DFT results

## V4AlC2P in P-6m2
DFT-PBEsol results
average DOS within approximately ±0.2 eV of the Fermi level: 0.446 states/eV per atom
shear modulus (VRH average): 150.2 GPa
polycrystalline Young's modulus (Hill): 362.0 GPa
elastic constant C11: 378.1 GPa
elastic constant C12: 88.34 GPa
elastic constant C13: 137.9 GPa

## W5Ti3 in Pm
HSEsol results
average DOS within approximately ±0.2 eV of the Fermi level: 0.678 states/eV per atom

## zirconium nickel silicide (ZrNi2Si2) in I4/mmm
DFT-PBEsol results
average DOS within approximately ±0.2 eV of the Fermi level: 0.594 states/eV per atom

## alpha-SnO in P4/nmm, -3% uniaxial strain along [110]
HSE06+D3(BJ) results
average DOS within approximately ±0.2 eV of the Fermi level: 0.047 states/eV per atom
ΔE vs. the undeformed cell: 9.813 meV per atom
longitudinal stress in uniaxial tension (+) or compression (−): -6.445 GPa

## intermetallic Y2Ag in I4/mcm
r2SCAN+SOC results
average DOS within approximately ±0.2 eV of the Fermi level: 1.733 states/eV per atom

## intermetallic TiHg in Pmma
DFT-r2SCAN results
average DOS within approximately ±0.2 eV of the Fermi level: 0.494 states/eV per atom
mean Fermi speed: 4.056 10⁵ m/s
spin polarisation near the Fermi level: 20.04 %
maximum local spin moment: 1.230 μ_B

## intermetallic LaHf3 in Cmmm
DFT-HSE06 results
average DOS within approximately ±0.2 eV of the Fermi level: 1.021 states/eV per atom
mean Fermi speed: 3.902 10⁵ m/s

## platinum cobalt silicide (PtCoSi) in P4/nmm
vdW-DF-cx results
average DOS within approximately ±0.2 eV of the Fermi level: 0.783 states/eV per atom

## cubic rhenium(VI) oxide, at a pressure of 3 GPa
DFT (LDA) results
average DOS within approximately ±0.2 eV of the Fermi level: 0.210 states/eV per atom
mean Fermi speed: 9.014 10⁵ m/s
Drude plasma energy ħω_p averaged over directions: 5.869 eV
bulk resistivity × MFP, directional mean: 12.85 10⁻¹⁶ Ω m²
experiment: ReO3 (Pm-3m): plasma energy 5.5 eV (by Drude analysis of optical data, on a bulk sample)

## intermetallic VGaFe2 in P4/mmm
r2SCAN-L results
average DOS within approximately ±0.2 eV of the Fermi level: 0.196 states/eV per atom
mean Fermi speed: 2.253 10⁵ m/s

## lead tungsten fluoride (PbWF6) in R-3
MGGAC results
average DOS within approximately ±0.2 eV of the Fermi level: 1.497 states/eV per atom

## intermetallic WMo2Re in P4/mmm
DFT-PBEsol results
remark: doubtful
average DOS within approximately ±0.2 eV of the Fermi level: 0.863 states/eV per atom
mean Fermi speed: 4.325 10⁵ m/s